Simulation summary

With PBE0, we obtain for rhombohedral TiF3 in R-3c a lattice constant a of 5.569 Å and a lattice constant c of 13.659 Å. In the lab, TiF3 (R-3c) shows a = 5.434, c = 13.642 Å (diffraction).
With B3LYP, we obtain for rhombohedral CsGeCl3 in R3m (remark: it relaxed far from the starting structure) a lattice constant a of 7.691 Å and a lattice constant c of 11.215 Å.
Calculations on Tl<sub>6</sub>SeI<sub>4</sub> (thallium selenoiodide) in P4/mnc with r2SCANh yield a lattice constant a of 9.326 Å and a lattice constant c of 9.928 Å. In experiments on Tl6SeI4 (P4/mnc), a = 9.178, c = 9.675 Å (diffraction).
Calculations on HoAu2 in I4/mmm with r2SCANh yield a lattice constant a of 3.694 Å and a lattice constant c of 8.946 Å. When HoAu2 (I4/mmm) is measured, a = 3.676, c = 8.934 Å (CaC2 type).
Calculations on Co<sub>3</sub>Al<sub>2</sub>Si<sub>3</sub>O<sub>12</sub> in Ia-3d with vdW-DF3-opt2 yield a lattice constant a of 11.469 Å. Experiment gives it a = 11.459 Å (diffraction).
With HSEsol, we obtain for YAlO3 in Pnma a lattice constant a of 5.291 Å, a lattice constant b of 7.310 Å and a lattice constant c of 5.132 Å. Measurements on it find a = 3.68 Å (perovskite, pseudocubic one-formula cell, on the paper's own axes).
With LDA, we obtain for Ni3P in I-4 a lattice constant a of 8.756 Å and a lattice constant c of 4.276 Å. In experiments on it, a = 8.95, c = 4.39 Å (Ni3P type).
With vdW-DF3-opt2, we obtain for ThOS (thorium oxysulfide) in P4/nmm a lattice constant a of 3.960 Å and a lattice constant c of 6.751 Å. As measured, it has a = 3.963, c = 6.747 Å (tetragonal).